DFT results

When ordered W0.5Mo0.5Si2 [P4/mmm, #123] is calculated with rSCAN, the electronic DOS in a window of about ±0.2 eV centered on the Fermi energy is 0.072 states/eV per atom.
When Heusler HfPd2Al is calculated with TPSS, the electronic DOS in a window of about ±0.2 eV centered on the Fermi energy is 0.586 states/eV per atom and the mean Fermi speed is 4.665 10⁵ m/s.
When B2 PdCu [Pm-3m] is calculated with DFT-PBE (remark: doubtful), the electronic DOS in a window of about ±0.2 eV centered on the Fermi energy is 0.674 states/eV per atom.
When Hf2TiC2N [P3m1] is calculated with DFT (LDA), the electronic DOS in a window of about ±0.2 eV centered on the Fermi energy is 0.216 states/eV per atom.
When Zn3NSb [Pm-3m] is calculated with PBE+D3(BJ), the electronic DOS in a window of about ±0.2 eV centered on the Fermi energy is 0.241 states/eV per atom.
When Li2AgSn [F-43m] is calculated with DFT-r2SCAN, the electronic DOS in a window of about ±0.2 eV centered on the Fermi energy is 0.260 states/eV per atom and the mean Fermi speed is 10.34 10⁵ m/s.
When intermetallic W2AgPt [Pmm2, #25] is calculated with DFT-PBEsol, the electronic DOS in a window of about ±0.2 eV centered on the Fermi energy is 0.526 states/eV per atom, the mean Fermi speed is 4.042 10⁵ m/s, the isotropic shear modulus μ (Hill approximation) is 101.9 GPa, the isotropic Young's modulus in the Voigt–Reuss–Hill (VRH) scheme is 271.7 GPa, the orientationally averaged unscreened plasma frequency is 4.496 eV and the product of resistivity and electron mean free path, averaged over directions is 13.16 10⁻¹⁶ Ω m².
When intermetallic AgMgPdSn [F-43m, #216] is calculated with DFT-PBEsol, the electronic DOS in a window of about ±0.2 eV centered on the Fermi energy is 0.259 states/eV per atom, the mean Fermi speed is 10.81 10⁵ m/s, the isotropic shear modulus μ (Hill approximation) is 26.44 GPa, the isotropic Young's modulus in the Voigt–Reuss–Hill (VRH) scheme is 73.01 GPa, the elastic stiffness constant C11 is 112.5 GPa and the elastic stiffness constant C12 is 97.04 GPa.
When ε-ZrH2 is calculated with LAK, the electronic DOS in a window of about ±0.2 eV centered on the Fermi energy is 0.213 states/eV per atom.
When AlB2-type MgB2 [P6/mmm, #191] (uniaxially strained by +0.8% along [0001]) is calculated with vdW-DF-cx, the electronic DOS in a window of about ±0.2 eV centered on the Fermi energy is 0.238 states/eV per atom, the mean Fermi speed is 8.251 10⁵ m/s, the elastic strain energy is 0.652 meV per atom and the uniaxial stress (tension positive) is 2.270 GPa.
When B2 MgAg (P = 10 GPa) is calculated with DFT-PBEsol, the electronic DOS in a window of about ±0.2 eV centered on the Fermi energy is 0.258 states/eV per atom, the mean Fermi speed is 12.94 10⁵ m/s, the isotropic shear modulus μ (Hill approximation) is 43.65 GPa, the isotropic Young's modulus in the Voigt–Reuss–Hill (VRH) scheme is 116.5 GPa, the elastic stiffness constant C11 is 140.9 GPa and the elastic stiffness constant C12 is 105.0 GPa. As measured, MgAg (B2, Pm-3m) at ambient pressure has a C12 of 56 GPa (single crystal, 298 K). As measured, MgAg (Pm-3m) at ambient pressure has a C11 of 83.8 GPa (single crystal, 300 K, ultrasonic pulse-echo).
When CrB-type NbB (+1.12% [010]/[001] shear strain) is calculated with DFT (LDA), the electronic DOS in a window of about ±0.2 eV centered on the Fermi energy is 0.237 states/eV per atom and the mean Fermi speed is 5.896 10⁵ m/s.
We ran WC on the hafnium zirconium titanium nitride HfZrTiN3 [I4mm, #107] and found that its electronic DOS in a window of about ±0.2 eV centered on the Fermi energy is 0.343 states/eV per atom.
When hcp Ca [P63/mmc] (started as Cmcm) is calculated with DFT (LDA), the electronic DOS in a window of about ±0.2 eV centered on the Fermi energy is 1.200 states/eV per atom, the mean Fermi speed is 2.822 10⁵ m/s, the orientationally averaged unscreened plasma frequency is 2.864 eV, the intraband plasma energy for polarisation parallel to the basal plane is 2.612 eV, the free-carrier plasma energy in the c direction is 3.311 eV and the product of resistivity and electron mean free path, averaged over directions is 22.09 10⁻¹⁶ Ω m².
We ran DFT-r2SCAN on AlWRuC [P-6m2] and found that its electronic DOS in a window of about ±0.2 eV centered on the Fermi energy is 0.460 states/eV per atom.
We ran DFT-PBEsol on ordered Mo0.5W0.5Al3 [P4/mmm, #123] and found that its electronic DOS in a window of about ±0.2 eV centered on the Fermi energy is 0.754 states/eV per atom.